Computed values

Compound & Symmetry & Case & Method & Remark & Result & measured \\
\hline
Cd$_{2}$MoO$_{8}$W & P2 & V$_{\mathrm{O}}$ (q = 0) (site 1 of 4), 24-atom supercell & DFT (r2SCAN) & - & average outward breathing displacement of the defect's nearest neighbours -0.189 Å; largest displacement of a host atom 0.759 Å & - \\
Ag$_{2}$HgSiTe$_{4}$ & I$\bar{4}$2m & (100) facet, slab thickness = 12.6 Å & rev-vdW-DF2 & - & E$_{vac}$ − E$_{VBM}$ 5.37 eV & - \\
Fe$_{5}$Ni$_{2}$ & C2/m & (100) facet, slab thickness = 12.2 Å & DFT-PBEsol & - & average nearest-neighbor distance ⟨d$_{NN}$⟩ 2.402 Å; vertical distance between the film's topmost and bottommost nuclei 11.29 Å; shortest interatomic distance 2.339 Å & - \\
CGeSiSn & P3m1 & (11$\bar{2}$0) facet, slab thickness = 7.4 Å & DFT-PBEsol & - & surface formation energy 0.92 J m-2 & - \\
Al4PAsSb2 & Cm & - & MACE-MPA-0 (machine-learned potential) & - & bulk modulus K 64 GPa & - \\
NaYS$_{2}$ (sodium yttrium sulfide) & R$\bar{3}$m & - & DFT-PBE & - & computed largest energy gap near the Fermi level 2.294 eV; computed energy gap between occupied and unoccupied states 2.294 eV & NaYS2 (R-3m): band gap 4.01 eV (doped, band edge in photoluminescence excitation) \\
BrSW & F$\bar{4}$3m & Re$_{\mathrm{W}}$, 1 of 8 replaced & MACE-MPA-0 (machine-learned potential) & - & ΔE$_{sub}$ 0.40 eV & - \\
PtSSe$_{3}$V & Pm & 2D slab, number of layers: 1 & PBE+D3(BJ) & - & formation energy from the elements -0.39 eV atom⁻¹ & - \\
MoSSe & Cm & 2D slab, number of layers: 1 & rev-vdW-DF2 & - & computed E$_{gap}$ 1.56 eV & MoSSe (P3m1): band gap 1.96 eV (film, 1 layer, 13 K, scanning tunnelling spectroscopy) \\
zinc-blende AlAs & F-43m & (110) surface, 10.1 Å film & DFT (r2SCAN) & - & surface formation energy 0.87 J m-2 & - \\
α-chromium & - & (110) facet, slab thickness = 22.1 Å & DFT-PBE & doubtful & density of states within about 0.2 eV of the Fermi energy 0.809 states/eV per atom & - \\
TaTeF2 & P4/mmm & As substituting for Te, 1 in 8 & DFT-PBEsol & - & density of states within about 0.4 eV of the Fermi energy 0.504 states/eV per atom & - \\
TlCl (thallium(I) chloride) & Cmcm & Te$_{\mathrm{Cl}}$, 1 of 12 replaced & DFT (r2SCAN) & - & a 4.282 Å; b lattice parameter 12.30 Å; c 4.747 Å; mean dopant–neighbour distance over the 5 closest atoms 3.283 Å; volumetric strain based on volume per atom 2.092 % & - \\
TaN (tantalum nitride) & I4$_{1}$md & - & SevenNet-0 (machine-learned potential) & - & volume per atom 11.0 A^3/atom & TaN (P6/mmm): volume 11.31 Å³/atom (diffraction) \\
HfZrV4H8 & I-4 & - & optB86b-vdW & - & formation energy from the elements -0.34 eV atom⁻¹ & - \\
InGaZnO4 & R3m & Pb substituting for Ga, 1 in 4 & MACE-MPA-0 (machine-learned potential) & - & ΔE$_{sub}$ 3.53 eV & - \\
NbO$_{14}$TaY$_{6}$ & C2/m & - & DFT-PBE & doubtful: the cell and its end members may not have kept one structure & ΔE$_{mix}$ vs. Cmcm Y$_{3}$TaO$_{7}$ and Cmcm Y$_{3}$NbO$_{7}$ 0.068 meV atom⁻¹ & - \\
PdPtTe2 & P-3m1 & - & DFT-PBEsol & - & a 4.183 Å; c 5.599 Å; ρ 10.89 g cm⁻³; average nearest-neighbor distance ⟨d$_{NN}$⟩ 2.779 Å; shortest interatomic distance 2.772 Å & - \\
ordered MgS$_{0.5}$Te$_{0.5}$ & P3m1 & - & DFT-PBEsol & - & ε(0) 8.0 & - \\
CoFe$_{2}$Pd & P4/mmm & (110) facet, slab thickness = 3.9 Å & DFT-PBE & - & average nearest-neighbor distance ⟨d$_{NN}$⟩ 2.403 Å; vertical distance between the film's topmost and bottommost nuclei 1.957 Å; shortest interatomic distance 2.325 Å & - \\
W2Mo5 & C2/m & - & SevenNet-l3i5 (machine-learned potential) & - & formation energy from the elements -0.03 eV atom⁻¹ & - \\
AgAsNa$_{2}$ & Cmcm & - & DFT-PBE & - & volume per atom 23.4 A^3/atom & AgAsNa2 (C2221): volume 22.60 Å³/atom (diffraction) \\
Ge$_{4}$SeSnTe$_{4}$ & R3m & (11$\bar{2}$0) facet, slab thickness = 4.2 Å & DFT-PBEsol & - & E$_{vac}$ − E$_{VBM}$ 4.53 eV & - \\
Ga$_{2}$O$_{4}$Pb & Ama2 & - & DFT (LDA) & doubtful & hole eff. mass (directional harmonic avg.) 2.331 m_e & - \\